{"formula": "Zr", "sg": "Fm-3m", "experimental value": "Zr (P63/mmc): band gap 0 eV (a metal, no gap)", "xc": "optB88-vdW", "calculated band gap [eV]": 0.00}
{"formula": "tetragonal InAlSb2", "sg": "P-4m2", "case": "-0.75% biaxial strain in the (001) plane", "xc": "PBEsol", "remark": "without LO-TO splitting", "highest zone-center phonon [cm⁻¹]": 311}
{"formula": "layered LiRhO2", "xc": "PBEsol", "shear modulus (Hill average) [GPa]": 51.03, "Young's modulus (Hill average) [GPa]": 135.5, "elastic constant C11 [GPa]": 259.3, "elastic constant C12 [GPa]": 122.2, "elastic constant C13 [GPa]": 76.06}
{"formula": "gamma-ZrH", "experimental value": "a = 3.243, c = 4.948 Å (diffraction)", "xc": "PBEsol", "lattice constant a [Å]": 3.196, "lattice constant c [Å]": 4.976, "density [g/cm³]": 6.024, "mean distance to the nearest neighbour [Å]": 2.025, "shortest distance from Zr to its first shell of neighbours [Å]": 2.025, "longest distance from Zr to its first shell of neighbours [Å]": 2.025}
{"formula": "rhombohedral GaAlN2", "sg": "R3m", "case": "-0.8% biaxial strain in the (0001) plane", "xc": "rev-vdW-DF2", "electron effective mass [electron masses]": 0.23}
{"formula": "tetragonal SiS2", "case": "-1.5% biaxial strain in the (001) plane", "xc": "PBE+D3(BJ)", "energy relative to the unstrained cell [meV/atom]": 0.711, "mean in-plane stress, positive in tension [GPa]": -0.370}
{"formula": "trigonal GaB2P3", "sg": "P3m1", "xc": "PET-OMAD-S (machine-learned potential)", "shear modulus (Hill average) [GPa]": 62.47, "Young's modulus (Hill average) [GPa]": 160.3, "elastic constant C11 [GPa]": 219.0, "elastic constant C12 [GPa]": 61.71, "elastic constant C13 [GPa]": 71.98, "elastic constant C33 [GPa]": 264.4}
{"formula": "trigonal CaZnSe2", "sg": "P3m1", "xc": "PBE", "static dielectric constant": 9.9}
{"formula": "K2NaRhF6", "sg": "Fm-3m", "xc": "PBEsol", "bulk modulus [GPa]": 48}
{"formula": "hexagonal LaGeSi", "sg": "P6_3/mmc", "xc": "PBE", "density of states within about 0.2 eV of the Fermi level [states/eV per atom]": 0.720}
{"formula": "AlB2-type ScB2", "sg": "P6/mmm", "case": "at 20 GPa", "xc": "LDA", "density of states within about 0.2 eV of the Fermi level [states/eV per atom]": 0.289, "mean Fermi velocity [10⁵ m/s]": 6.241}
{"formula": "ScGaN2", "sg": "R-3m", "xc": "PET-OMat-S (machine-learned potential)", "volume [Å³ per atom]": 10.7}
{"formula": "B20 PdAl", "xc": "LDA (VWN)", "calculated band gap [eV]": 0.00}
{"formula": "trigonal BaAlGeH", "sg": "P3m1", "case": "+1.6% uniaxial strain along [0001]", "xc": "PBE", "energy relative to the unstrained cell [meV/atom]": 0.874, "uniaxial stress, positive in tension [GPa]": 0.878}
{"formula": "trigonal HgZn2S3", "sg": "P3m1", "xc": "PBEsol", "hole mass (harmonic mean over directions) [m_e]": 0.279, "shear modulus (Hill average) [GPa]": 25.70, "Young's modulus (Hill average) [GPa]": 68.72, "elastic constant C11 [GPa]": 105.7, "elastic constant C12 [GPa]": 48.97}
{"formula": "rhombohedral ScY2GaN4", "sg": "R-3m", "xc": "PBEsol", "formation energy [eV per atom]": -1.43}
{"formula": "tetragonal BeZnS2", "sg": "P-4m2", "case": "+1% uniaxial strain along [100]", "xc": "PBEsol", "bulk modulus [GPa]": 87}
{"formula": "powellite (CaMoO4)", "experimental value": "bulk modulus 80 GPa", "xc": "PBEsol", "bulk modulus [GPa]": 82}
{"formula": "SrCa3O4", "sg": "Pm-3m", "xc": "PBE+D3", "remark": "doubtful: it includes the strain energy of another functional's geometry", "energy of mixing from SrO and CaO in the Fm-3m structure [meV/atom]": 42.02}
{"formula": "cubic PdAsSe", "sg": "P2_13", "experimental value": "volume 18.87 Å³/atom (diffraction)", "xc": "PBEsol", "volume [Å³ per atom]": 18.7}
{"formula": "YScAl2N4", "sg": "P4mm", "xc": "mBJ", "hole mass (harmonic mean over directions) [m_e]": 0.442}
{"formula": "cubic AlAs", "case": "-2% uniaxial strain along [111]", "xc": "GFN1-xTB (tight binding)", "energy relative to the unstrained cell [meV/atom]": 2.628, "uniaxial stress, positive in tension [GPa]": -1.903}
{"formula": "antifluorite K2O", "xc": "HSE06@PBE", "calculated band gap [eV]": 3.38}
{"formula": "tetragonal GaB2N2P", "sg": "I-4m2", "xc": "PBEsol", "remark": "without LO-TO splitting", "highest zone-center phonon [cm⁻¹]": 927}
{"formula": "rock-salt SrS", "sg": "Fm-3m", "case": "at 4 GPa", "experimental value": "SrS (NaCl type, Fm-3m) at ambient pressure: smallest direct gap 4.83 eV (single crystal, 2 K, direct gap at X point)", "xc": "HSE06@PBE", "calculated smallest direct gap [eV]": 3.834}
{"formula": "tetragonal TaZr2TiN4", "sg": "P4/mmm", "xc": "r2SCAN", "density of states within about 0.2 eV of the Fermi level [states/eV per atom]": 0.387, "shear modulus (Hill average) [GPa]": 166.2, "Young's modulus (Hill average) [GPa]": 418.5, "elastic constant C11 [GPa]": 595.1, "elastic constant C12 [GPa]": 139.8, "elastic constant C13 [GPa]": 136.7}
{"formula": "hexagonal YSc3B8", "sg": "P6/mmm", "xc": "PBEsol", "density [g/cm³]": 4.137, "mean distance to the nearest neighbour [Å]": 2.045, "lattice constant a [Å]": 6.334, "lattice constant c [Å]": 3.583, "mean distance from Y to its 12 nearest neighbours [Å]": 2.588, "mean distance from Sc to its 12 nearest neighbours [Å]": 2.551}
{"formula": "brucite MgH2O2", "case": "+1% biaxial strain in the (0001) plane", "experimental value": "unstrained MgH2O2 (P-3m1): volume 8.15 Å³/atom (diffraction)", "xc": "PBE+D3(BJ)", "volume [Å³ per atom]": 8.0}
{"formula": "trigonal Zn2STe", "sg": "P3m1", "case": "+2% biaxial strain in the (0001) plane", "xc": "HSE06@PBE", "calculated smallest direct gap [eV]": 1.090}
{"formula": "rhombohedral ScAlN2", "sg": "R3m", "xc": "PBEsol", "calculated smallest direct gap [eV]": 3.119}
{"formula": "half-Heusler LiZnAs", "sg": "F-43m", "case": "-3% biaxial strain in the (001) plane", "xc": "PBEsol", "volume [Å³ per atom]": 16.3}
{"formula": "CdCl2-type CdBr2", "sg": "R-3m", "case": "+3% uniaxial strain along [11-20]", "xc": "PET-OMat-S+D3(BJ) (machine-learned potential)", "volume [Å³ per atom]": 29.6}